- rhombohedral TiBaO3 [R3m, #160], uniaxial strain ∥ [0001]: -2%: GGA-PBE volume 13.3 Å³/atom; vs lab value: unstrained TiBaO3 (R3m): volume 12.84 Å³/atom (diffraction)
- W3Ta [Cmmm, #65]: GGA-PBE electronic density of states near the Fermi level (within about 0.2 eV) 0.388 states/eV per atom, average band velocity magnitude at E_F 7.204 10⁵ m/s
- Cu7Zn [P2/m], -0.8% biaxial strain in the (001) plane: SevenNet-0 (machine-learned potential) volume 12.0 Å³/atom
- Sn4S7Se [Pm, #6], uniaxial strain ∥ [100]: +3%: PBE+D3(BJ) volume 23.2 Å³/atom
- TlLa3 [Pm-3m, #221], +2.4% equibiaxial strain in (001): LDA electronic density of states near the Fermi level (within about 0.2 eV) 1.429 states/eV per atom, average band velocity magnitude at E_F 2.589 10⁵ m/s
- Cr2V [P-3m1, #164]: GGA-PBEsol lattice constant a 2.715 Å, c 5.659 Å, theoretical density 7.123 g cm⁻³, average nearest-neighbour interatomic distance 2.411 Å
- TaBaS3 [P63/mmc, #194]: revPBE elastic tensor component C33 139.8 GPa, elastic tensor component C44 1.56 GPa, Poisson's ratio ν_H in the Hill approximation 0.382
- Al2NP [R3m, #160], +1.5% equibiaxial strain in (0001): GGA-PBE lattice strain perpendicular to the (0001) planes -0.612 %
- Th2SbN2 [I4/mmm, #139]: r²SCAN (remark: without LO-TO splitting) highest phonon wavenumber at q = 0 (without LO–TO splitting) 554 cm-1
- Hf3Si3N8 [R3, #146]: MACE-MPA-0 (machine-learned potential) bulk elastic modulus 158 GPa
- CoMnCs2F6 [P4/mmm, #123]: PBE+U magnetization M 0.20 Bohr magnetons per atom; vs lab value: CoMnCs2F6 (12R, R-3m): saturation moment per atom 0.199 μB
- Ta2O5 [Pmmn]: revPBE (remark: doubtful: it includes the strain energy of another functional's geometry) formation energy from the elements -2.71 eV atom⁻¹; vs lab value: Ta2O5 (β, orthorhombic): formation enthalpy -2047.3 kJ/mol
- HfPtSe4 [C2/m]: LDA formation energy from the elements -0.76 eV atom⁻¹
- NbN [P63mc]: rSCAN computed E_gap 0.00 eV; vs lab value: NbN (δ, cubic, Fm-3m): band gap 0 eV (a metal, no gap)
- NaKNb2O6 [R3]: LDA conduction-band effective mass 0.60 m_0
- TaScCl8 [P2, #3]: GGA-PBE (remark: doubtful: it includes the strain energy of another functional's geometry) formation energy from the elements -1.70 eV atom⁻¹
- BN [P63/mmc, #194]: GFN1-xTB (tight binding) volume 9.2 Å³/atom; vs lab value: volume 9.04 Å³/atom (diffraction)
- InAu3 [Pm-3m, #221]: r²SCAN volume 18.4 Å³/atom; vs lab value: InAu3 (Pmmn): volume 17.98 Å³/atom (diffraction)
- CdLa2Si [Amm2, #38]: PET-OMAD-S (machine-learned potential) volume 27.6 Å³/atom
- Si2NbTa2C5 [Imm2, #44]: GGA-PBE electronic density of states near the Fermi level (within about 0.2 eV) 0.202 states/eV per atom
- SiGe5N8 [R-3m, #166]: HSE06@PBE computed E_gap 3.37 eV
- Sn3TaSe8 [P2/m, #10]: r²SCAN+D3(BJ) electronic density of states near the Fermi level (within about 0.4 eV) 0.177 states/eV per atom
- YSeH [P-6m2, #187], +0.5% equibiaxial strain in (0001): GW (G₀W₀@LDA) computed E_gap 2.23 eV
- antiperovskite InSc3C [Pm-3m, #221]: AM05 volume 18.3 Å³/atom